Ti2TaWN4 in P3m1, +3% biaxial strain in the (0001) plane
functional: MACE-MPA-0 (machine-learned potential)
cell volume per atom: 10.5 Å³ per atom

LaHfNO2 in Imma
functional: DFT-PBEsol
cell volume per atom: 13.7 Å³ per atom

InGaPSb in Pmm2
functional: CHGNet 0.3.0 (machine-learned potential)
remark: doubtful: it relaxed to a cell whose proportions differ from the given one's by over 8%
cell volume per atom: 27.4 Å³ per atom

Sb2Ga3N5 in R3m
functional: DFT (LDA)
cell volume per atom: 13.4 Å³ per atom

LiPbBi in F-43m
functional: DFT (LDA)
cell volume per atom: 31.4 Å³ per atom

NbMo2 in I4/mmm
functional: DFT-PBE
cell volume per atom: 16.4 Å³ per atom

HfSiN2O in Cc
functional: SevenNet-l3i5 (machine-learned potential)
cell volume per atom: 15.3 Å³ per atom

In4P2AsSb in P-4m2, -1.5% biaxial strain in the (001) plane
functional: MACE-MPA-0 (machine-learned potential)
cell volume per atom: 29.2 Å³ per atom

scandium aluminate in R-3c
functional: DFT-r2SCAN
cell volume per atom: 9.4 Å³ per atom
experiment: ScAlO3 (Pnma): volume 9.30 Å³/atom (293 K, diffraction)

titanium nitride
functional: TPSS
cell volume per atom: 9.6 Å³ per atom
experiment: volume 9.49 Å³/atom (diffraction)

Zn2SeTe in R3m
functional: PET-OMat-S (machine-learned potential)
cell volume per atom: 26.6 Å³ per atom

ZrTiSi2 in Pmc21
functional: PET-OMat-S (machine-learned potential)
cell volume per atom: 16.5 Å³ per atom